Calculated properties

Ba2Ge in Pnma
functional: r²SCAN
cell volume per atom: 39.0 Å³ per atom
experimental value: volume = 38.42 Å³/atom (diffraction)

SrZn2Ga2N4 in P4/m
functional: r²SCAN
B0: 141 GPa

K4Li3Tl2Ga3F18 in Immm, (100)-oriented surface
functional: r²SCAN
surface energy per unit area: 0.43 J m⁻²

EuIn15Te7Se16I in P1
functional: r2SCANh
density: 4.79 g/cc
energy relative to competing phases: 33 meV atom⁻¹

CsTlGa2S4 in C2/c
functional: r²SCAN
cell volume per atom: 27.6 Å³ per atom

Zr3Pd4P3 in Pnma, (301)-oriented surface
functional: r²SCAN
work function Φ: 3.80 eV

ordered BTe0.5Se0.5 in R3m
functional: r²SCAN
shear modulus μ: 27 GPa
Young's modulus: 64 GPa

BaAg35 in P-6m2
functional: r²SCAN
cell volume per atom: 18.0 Å³ per atom

MnFe6Co in R-3m, (10-17)-oriented surface
functional: r²SCAN
surface energy per unit area: 2.38 J m⁻²

Ba4Bi2S7 in R-3m, neutral Bi vacancy
functional: r2SCAN+rVV10
vacancy-induced change in total magnetic moment: 0.00 μB

Li2AcInSe4 in I-42m
functional: r²SCAN
density: 5.51 g/cc
energy relative to competing phases: 26 meV atom⁻¹
cohesion energy: 3.91 eV per atom

KCu2Au3 in P6/mmm, (30-31)-oriented surface
functional: r2SCAN+rVV10
surface energy per unit area: 1.04 J m⁻²

Mn2SnO6 in Pnma
functional: r2SCAN+U
cell volume per atom: 11.1 Å³ per atom

beryllium diboride in Cmcm
functional: r²SCAN
calculated band gap: 0.00 eV

In4As3Te in I-42m
functional: r2SCAN+rVV10
formation energy per atom: -0.27 eV per atom

InAl(BO3)2 in C2
functional: r²SCAN
cell volume per atom: 9.5 Å³ per atom